{"compound": "cubic Mg3ZnO4", "space_group": "Pm-3m, #221", "method": "RPBE", "cell volume per atom [Å³ per atom]": 10.2}
{"compound": "orthorhombic SnSiO4", "space_group": "Cmmm, #65", "method": "PBEsol", "cell volume per atom [Å³ per atom]": 9.9}
{"compound": "tetragonal CdInGaSe4", "space_group": "I-4, #82", "method": "SevenNet-l3i5 (machine-learned potential)", "cell volume per atom [Å³ per atom]": 28.6}
{"compound": "triclinic WMoGe2Si2", "space_group": "P1, #1", "method": "SevenNet-l3i5 (machine-learned potential)", "cell volume per atom [Å³ per atom]": 14.5}
{"compound": "rhombohedral B4N3P", "space_group": "R-3m, #166", "method": "PET-OMAD-S+D3(BJ) (machine-learned potential)", "cell volume per atom [Å³ per atom]": 10.6}
{"compound": "triclinic TaNbV2O8", "space_group": "P-1, #2", "method": "CHGNet 0.3.0 (machine-learned potential)", "cell volume per atom [Å³ per atom]": 11.6}
{"compound": "triclinic Hf2SiGeO8", "space_group": "P-1, #2", "method": "PBEsol", "cell volume per atom [Å³ per atom]": 10.3}
{"compound": "orthorhombic SiO2", "space_group": "Pna2_1, #33", "method": "non-SCC DFTB (tight binding)", "cell volume per atom [Å³ per atom]": 13.9, "measured": "SiO2 (P3221): volume 12.57 Å³/atom (diffraction)"}
{"compound": "orthorhombic Ti4CS", "space_group": "F222, #22", "method": "LDA", "cell volume per atom [Å³ per atom]": 14.6}
{"compound": "Al2In2PAs3", "space_group": "Pmm2", "method": "PET-OMAD-S (machine-learned potential)", "cell volume per atom [Å³ per atom]": 24.7}
{"compound": "trigonal PtAuSn2", "space_group": "P-3m1, #164", "method": "r²SCAN", "cell volume per atom [Å³ per atom]": 21.5}
{"compound": "monoclinic Zr4PtPd3SiGe3", "space_group": "Pm, #6", "method": "PBE", "cell volume per atom [Å³ per atom]": 17.2}
{"compound": "BaAg2ZrO4", "space_group": "C2/m", "method": "PBEsol", "cell volume per atom [Å³ per atom]": 17.8}
{"compound": "hexagonal BaAgBi", "space_group": "P6_3/mmc, #194", "method": "r²SCAN", "cell volume per atom [Å³ per atom]": 33.5, "measured": "volume 32.17 Å³/atom (293 K, diffraction)"}
{"compound": "monoclinic CaCd2C3N6", "space_group": "C2/m, #12", "method": "rev-vdW-DF2", "cell volume per atom [Å³ per atom]": 13.9}
{"compound": "monoclinic GeSi7", "space_group": "Pm, #6", "method": "GFN1-xTB (tight binding)", "cell volume per atom [Å³ per atom]": 22.3}
{"compound": "rhombohedral LiBiO3", "space_group": "R-3c, #167", "method": "PBEsol", "cell volume per atom [Å³ per atom]": 12.0}
{"compound": "monoclinic HfZrO4", "space_group": "P2_1/c, #14", "method": "PBEsol", "cell volume per atom [Å³ per atom]": 12.5}
{"compound": "tetragonal Ca3Hg2", "space_group": "P4/mbm, #127", "method": "PBEsol", "cell volume per atom [Å³ per atom]": 29.2}
{"compound": "tetragonal Sr2H2BrCl", "space_group": "P4mm, #99", "method": "PET-OMat-S (machine-learned potential)", "cell volume per atom [Å³ per atom]": 21.3}
{"compound": "monoclinic Zr2SnGeO8", "space_group": "P2/m, #10", "method": "PBEsol", "cell volume per atom [Å³ per atom]": 11.8}
{"compound": "B2 AlCo", "space_group": "Pm-3m, #221", "method": "EAM (force field)", "cell volume per atom [Å³ per atom]": 13.1}
{"compound": "triclinic LiCuAgTeS3I", "space_group": "P1, #1", "method": "PBEsol", "cell volume per atom [Å³ per atom]": 23.3}
{"compound": "TaMo", "space_group": "Cmmm", "method": "PBE", "cell volume per atom [Å³ per atom]": 16.9}